Calculated properties

1. InPdPtSc [F-43m, no. 216]: MACE-MPA-0 (machine-learned potential) (remark: without LO-TO splitting) highest phonon wavenumber at q = 0 (without LO–TO splitting) 186 1/cm
2. PbNa₂I₄ [Cmmm, no. 65]: HSE06 hybrid DFT computed E_gap 3.60 eV
3. NaIn3 [I4/mmm]: r2SCAN meta-GGA (remark: without LO-TO splitting) highest phonon wavenumber at q = 0 (without LO–TO splitting) 171 1/cm
4. AlGa₃N₃As [Pm, no. 6], -2.4% biaxial strain parallel to (001): DFT (PBEsol) frequency of the lowest Γ-point optical mode (negative values denote imaginary frequencies) 59.22 1/cm
5. NiHfLa [P4/nmm, no. 129]: PET-OMat-S (machine-learned potential) elastic stiffness coefficient c44 20.95 GPa, Voigt-Reuss-Hill Poisson ratio ν_VRH 0.327, polycrystalline longitudinal elastic wave velocity vl 3.603 km/s, vt (polycrystal) 1.828 km/s, Debye characteristic temperature from elastic data 214.5 K
6. Al₃InSb₂As₂ [R3m, no. 160]: vdW-DF2 enthalpy of formation -0.38 eV per atom
7. HgTe [F-43m], +2.4% biaxial strain in the (001) plane: SOGGA (remark: without LO-TO splitting) highest phonon wavenumber at q = 0 (without LO–TO splitting) 111 1/cm [experimental value: HgTe (zinc blende, F-43m): highest zone-centre phonon = 116 cm⁻¹ (film, 1.5 K, resonant Raman scattering)]
8. Al₂In₅As₄P₃ [R3m, no. 160], shear strain of +6.75% between the [1-100] and [0001] directions: DFT (PBEsol) (remark: without LO-TO splitting) highest phonon wavenumber at q = 0 (without LO–TO splitting) 425 1/cm
9. NaTlFe2O4 [C2]: r2SCAN meta-GGA (remark: doubtful: it relaxed to a cell whose proportions differ from the given one's by over 8%) orientationally averaged effective hole mass (harmonic average) 1.806 m_e, maximum atom-resolved spin moment 3.659 Bohr magnetons
10. 2H-gold: SG4 average DOS within approximately ±0.2 eV of the Fermi level 0.298 states/eV per atom, average electron speed at the Fermi level 12.83 10⁵ m/s
11. marcasite ferrous disulfide: HSE06 hybrid DFT computed E_gap 2.18 eV
12. Al₂Ca₂Se₅ [P-3m1, no. 164]: DD-r²SCANH computed E_gap 2.45 eV
13. In₃BP₂Sb₂ [Pmm2, no. 25]: r2SCAN meta-GGA (remark: without LO-TO splitting) highest phonon wavenumber at q = 0 (without LO–TO splitting) 473 1/cm
14. CsKS [P4/nmm]: DSH computed minimum direct energy gap 4.389 eV
15. RbO [Immm, no. 71], cell parameters taken from CsO: DFT (PBEsol) mean NN distance 2.180 Å, average distance from the Rb site to its 6 nearest neighbors 2.947 Å
16. Ru₂YGe₂ [I4/mmm, no. 139]: r2SCAN meta-GGA (remark: without LO-TO splitting) highest phonon wavenumber at q = 0 (without LO–TO splitting) 295 1/cm
17. Zn₃Pt₂La [P6/mmm, no. 191]: DFT-LDA average DOS within approximately ±0.2 eV of the Fermi level 0.443 states/eV per atom
18. PtTiCaSrO₆ [I-4, no. 82]: LAK (remark: doubtful) effective mass of electrons 0.42 m_e
19. CaBe5P4 [P-3m1]: PET-OMat-S (machine-learned potential) atomic volume 14.1 Å³ per atom
20. ScLaAsTe [R3m, no. 160]: r2SCAN meta-GGA atomic volume 27.2 Å³ per atom
21. barium zinc oxide [Cmcm, no. 63], +1% biaxial strain parallel to (010): r2SCAN meta-GGA (remark: without LO-TO splitting) highest phonon wavenumber at q = 0 (without LO–TO splitting) 635 1/cm
22. Sn₂CdPbTeSe₃ [Pmmm, no. 47]: PET-MAD-S 1.6 (machine-learned potential) enthalpy of formation -0.48 eV per atom
23. Ga₂CuTe₄ [P-42m, no. 111]: r2SCAN meta-GGA density ρ 5.729 g/cm^3, mean NN distance 2.593 Å, a 5.753 Å, unit-cell parameter c 6.248 Å, average distance from the Cu site to its 4 nearest neighbors 2.578 Å
24. Al₃CuTa₄ [P3m1, no. 156]: r2SCAN meta-GGA computed E_gap 0.00 eV
25. Sn₂As₂Te₅ [P-3m1, no. 164], -1% biaxial strain parallel to (0001): r²SCAN+rVV10 a 4.185 Å, unit-cell parameter c 17.49 Å, density ρ 6.417 g/cm^3, mean NN distance 2.964 Å, minimum first-shell coordination distance d_min of Te 2.832 Å, largest Te–ligand distance in the first coordination shell 3.120 Å
26. Ga₄Ba₂Te₃Se₅ [Pm, no. 6]: HSE06 hybrid DFT average nearest-neighbor distance around Te (CN = 2) 2.625 Å, average nearest-neighbor distance around Se (CN = 2) 2.436 Å
27. In2Ga3As4Sb [R3m]: r2SCAN meta-GGA atomic volume 26.3 Å³ per atom
28. Mg2ZnTe3 [P-3m1]: DFT (PBEsol) density ρ 5.545 g/cm^3, mean NN distance 2.896 Å, a 4.112 Å, unit-cell parameter c 10.16 Å, average distance from the Te site to its 6 nearest neighbors 2.917 Å
29. ZrCu₂P₂ [P-3m1, no. 164], cell parameters taken from Cu₂ZrAs₂: HSE12 average DOS within approximately ±0.2 eV of the Fermi level 0.065 states/eV per atom
30. NbAu [Pmma]: r2SCAN meta-GGA average DOS within approximately ±0.2 eV of the Fermi level 0.696 states/eV per atom
31. Ni₂ScYMg [I-4m2, no. 119]: DFT (PBEsol) frequency of the lowest Γ-point optical mode (negative values denote imaginary frequencies) 93.02 1/cm
32. Pd2CuSn [P4/mmm]: r2SCAN meta-GGA enthalpy of formation -0.36 eV per atom